First-principles data

When cubic LiAgS (lithium silver sulfide) (F-43m, no. 216) is calculated with PET-OMAD-S (machine-learned potential), the V/N is 17.0 Å3/atom.
When PdCu (R-3m) is calculated with HSE (remark: doubtful: it includes the strain energy of another functional's geometry), the energy relative to the CsCl-type phase is 41.34 meV/atom.
When Lu2RhNi (P4/mmm) is calculated with GGA-PBEsol, the formation enthalpy is -0.67 eV per atom.
We ran MACE-MPA-0 (machine-learned potential) on orthorhombic Ca2SiGeO6 (Pmc21, no. 26) and found that its formation enthalpy is -2.75 eV per atom.
We ran HSE on tetragonal Hf4GaSi (hafnium gallium silicide) (I422, no. 97) and found that its C33 is 272.5 GPa, its C44 is 111.9 GPa, its ν_VRH is 0.211, its longitudinal wave speed c_L in a polycrystal is 4.774 km/s, its polycrystalline shear wave velocity is 2.889 km/s and its Debye characteristic temperature from elastic data is 354.3 K.
We ran r²SCAN on rhombohedral ZnMn3Te4 (zinc manganese telluride) (R3m, no. 160) (remark: not the ground state; without LO-TO splitting) and found that its ω_max(Γ) is 205 cm^-1.
When orthorhombic IrRu intermetallic (Pmma, no. 51) is calculated with PET-OMAD-S (machine-learned potential), the bulk modulus B is 347 GPa.
We ran r2SCAN+D3(BJ) on tetragonal cobalt(II) sulfide (P4/nmm, no. 129) and found that its D(E) averaged from about 0.4 eV below to about 0.4 eV above E_F is 0.613 states/eV per atom, its spin polarisation in the vicinity of the Fermi level is 37.40 %, its highest zone-center phonon frequency of the computed cell is 381.5 cm^-1 and its highest spin magnetic moment among all atomic sites is 0.540 Bohr magnetons.
When 1T-niobium ditelluride is calculated with HSE06+D3(BJ), the V/N is 23.9 Å3/atom. When NbTe2 (C2/m) is measured, the volume is 26.20 Å³/atom (diffraction).
When Sr2HfPtO6 (C2/m) (+1.5% biaxial strain in the (001) plane) is calculated with SevenNet-l3i5 (machine-learned potential), the E_strained − E_unstrained is 4.230 meV/atom and the mean in-plane stress (negative in compression) is 3.397 GPa.
When YTa3Al8 (R3m) is calculated with GGA-PBEsol, the bulk modulus B is 127 GPa.
When chalcopyrite copper gallium sulfide (I-42d, no. 122) (+1.5% biaxial strain in (001), no Poisson relaxation) is calculated with PET-MAD-S 1.6 (machine-learned potential), the min. optical phonon freq. at Γ (imag. as negative) is 74.59 cm^-1.
When monoclinic HfTi4Mn intermetallic (C2/m, no. 12) (-3.6% biaxial strain in (001), no Poisson relaxation) is calculated with GGA-PBEsol, the min. optical phonon freq. at Γ (imag. as negative) is 113.5 cm^-1.
We ran GGA-PBEsol on rhombohedral strontium hexafluorosilicate (R-3, no. 148) (in the CaSiF6 lattice) and found that its static ε_r is 5.1.
When monoclinic diindium pentatelluride (C2/m, no. 12) (+2.25% uniaxial deformation along [010], cell otherwise fixed) is calculated with r2SCAN+D4, the theoretical band gap is 0.88 eV.
We ran PET-MAD-S 1.6 (machine-learned potential) on monoclinic In5AlNP5 (Cm, no. 8) and found that its Debye characteristic temperature from elastic data is 320.0 K.